* In2GaAsP2 [No. 9]: r2SCAN ρ 4.908 g/cm3, mean nearest-neighbor separation 2.447 Å, a-axis lattice constant 7.131 Å, b 12.36 Å, length of lattice vector c 7.093 Å, β (conventional cell) 109.2 deg
* Sc2GaAl3N6 [No. 12]: PBE ρ 4.630 g/cm3, mean nearest-neighbor separation 2.087 Å, a-axis lattice constant 5.216 Å, b 9.046 Å, length of lattice vector c 5.228 Å, β (conventional cell) 109.3 deg
* Cd2Zn2Te3Se [No. 160]: PBEsol ρ 5.746 g/cm3, mean nearest-neighbor separation 2.607 Å, a-axis lattice constant 4.370 Å, length of lattice vector c 42.84 Å, mean bond length at the Se site for 4-fold coordination 2.607 Å, mean bond length at the Te site for 4-fold coordination 2.702 Å
* In2AlGa5 [No. 69]: PBE ρ 6.053 g/cm3, mean nearest-neighbor separation 2.964 Å, a-axis lattice constant 6.180 Å, b 8.284 Å, length of lattice vector c 12.97 Å, mean bond length at the Al site for 11-fold coordination 3.010 Å
* Na3PN2O6 [No. 44]: PBEsol ρ 2.191 g/cm3, mean nearest-neighbor separation 1.611 Å, a-axis lattice constant 5.581 Å, b 10.50 Å, length of lattice vector c 5.793 Å, mean bond length at the N site for 2-fold coordination 1.268 Å
* Na3LiI4 [Pm-3m]: r2SCAN ρ 3.767 g/cm3, mean nearest-neighbor separation 3.180 Å, a-axis lattice constant 6.360 Å, mean bond length at the Na site for 6-fold coordination 3.180 Å, mean bond length at the Li site for 6-fold coordination 3.180 Å
* InSn [No. 123]: PBE ρ 6.979 g/cm3, mean nearest-neighbor separation 3.311 Å, mean bond length at the In site for 12-fold coordination 3.404 Å, mean bond length at the Sn site for 12-fold coordination 3.404 Å
* Hf2TiGeO8 [No. 3]: PBE ρ 6.583 g/cm3, mean nearest-neighbor separation 1.945 Å, a-axis lattice constant 5.465 Å, b 5.478 Å, length of lattice vector c 5.775 Å, β (conventional cell) 118.0 deg
* In9AlGa2As12 [No. 8]: PBE ρ 5.158 g/cm3, mean nearest-neighbor separation 2.603 Å, a-axis lattice constant 7.447 Å, b 12.90 Å, length of lattice vector c 14.29 Å, β (conventional cell) 100.0 deg
* Cd10SeSTe8 [No. 6]: PBEsol ρ 5.807 g/cm3, mean nearest-neighbor separation 2.725 Å, a-axis lattice constant 7.793 Å, b 4.510 Å, length of lattice vector c 18.53 Å, β (conventional cell) 97.99 deg
* BaPbO3 [Imma]: r2SCAN ρ 8.257 g/cm3, mean nearest-neighbor separation 2.275 Å, a-axis lattice constant 6.046 Å, b 8.536 Å, length of lattice vector c 6.118 Å, mean bond length at the Pb site for 6-fold coordination 2.172 Å; vs experiment: a = 6.02, b = 6.063, c = 8.501 Å (orthorhombic distorted perovskite, ceramic, 300 K, Ibmm setting, X-ray powder diffraction, on the paper's own axes); BaPbO3 (perovskite type): density = 8.352 g/cm³ (X-ray cell volume)
* Sr3SnHf2O9 [No. 65]: PBEsol ρ 7.169 g/cm3, mean nearest-neighbor separation 2.206 Å, a-axis lattice constant 5.768 Å, b 17.30 Å, length of lattice vector c 4.096 Å, mean bond length at the Hf site for 6-fold coordination 2.044 Å
* HfTaC2 [No. 115]: PBEsol ρ 10.91 g/cm3, mean nearest-neighbor separation 2.096 Å, mean bond length at the Hf site for 4-fold coordination 2.160 Å, mean bond length at the Ta site for 4-fold coordination 2.074 Å; vs experiment: Ta0.5Hf0.5C (alloy, rock salt, Fm-3m): density = 13.6 g/cm³ (X-ray diffraction)
* TiSn3S4Te2Se2 [No. 12]: r2SCAN ρ 4.952 g/cm3, mean nearest-neighbor separation 2.599 Å, a-axis lattice constant 12.59 Å, b 8.057 Å, length of lattice vector c 7.375 Å, β (conventional cell) 122.0 deg
* Hf2TiMoSi8 [No. 3]: PBE ρ 6.700 g/cm3, mean nearest-neighbor separation 2.559 Å, a-axis lattice constant 6.062 Å, b 4.888 Å, length of lattice vector c 6.072 Å, β (conventional cell) 92.10 deg
* Ti2TaNiPd2Ge3 [No. 38]: PBEsol ρ 9.582 g/cm3, mean nearest-neighbor separation 2.481 Å, a-axis lattice constant 3.724 Å, b 11.23 Å, length of lattice vector c 6.345 Å, mean bond length at the Pd site for 4-fold coordination 2.491 Å